rutile WO2 (space group P42/mnm) by DFT-PBE -> bulk modulus B 289 GPa
rhombohedral Cu4 Mg1 S4 Se1 (space group R3m, rhombohedral) by PET-OMat-S (machine-learned potential) -> bulk modulus B 72 GPa
TiTaRuCo (space group Pmmm) by PET-OMat-S (machine-learned potential) -> bulk modulus B 207 GPa
tetragonal Cr1 Hf1 N3 Zr1 (space group I4mm, tetragonal) by MACE-MPA-0 (machine-learned potential) -> bulk modulus B 241 GPa
trigonal Al2 Ga3 In1 N6 (space group P3m1, trigonal) by MACE-MPA-0 (machine-learned potential) -> bulk modulus B 162 GPa
Sc2AlGaO6 (space group R3) by PET-OMat-S (machine-learned potential) -> bulk modulus B 189 GPa
zinc-blende GaN (space group F-43m), at 4 GPa by DFT-PBE -> bulk modulus B 188 GPa; vs lab value: GaN (P63mc) at ambient pressure: bulk modulus = 202.4 GPa (experimental value quoted from Tsuchiya et al.)
monoclinic C1 Hf1 Mo1 N1 (space group Pm, monoclinic) by PET-OMat-S (machine-learned potential) -> bulk modulus B 255 GPa
monoclinic As1 Nb3 P2 (space group Cc, monoclinic) by PET-OMat-S (machine-learned potential) -> bulk modulus B 175 GPa
monoclinic In4 O8 Si1 (space group C2/m, monoclinic) by MACE-MPA-0 (machine-learned potential) -> bulk modulus B 97 GPa
tetragonal K1 Lu1 O6 Sn2 (space group P4/mmm, tetragonal) by MACE-MPA-0 (machine-learned potential) -> bulk modulus B 152 GPa
cubic As1 Cs3 (space group Fm$\bar{3}$m, cubic), at p = 2 GPa by DFT (LDA) -> bulk modulus B 28 GPa
tetragonal Ba2 Ca2 Hg1 O8 Pd3 (space group P4/mmm, tetragonal) by PET-OMat-S (machine-learned potential) -> bulk modulus B 85 GPa
tetragonal La1 Pd2 Sn1 (space group P4/mmm, tetragonal) by DFT (r2SCAN) -> bulk modulus B 92 GPa
rhombohedral S3 Si1 Zn1 (space group R3c, rhombohedral) by DFT-PBE -> bulk modulus B 77 GPa
Ga2AlP2As (space group Imm2) by DFT-PBEsol -> bulk modulus B 80 GPa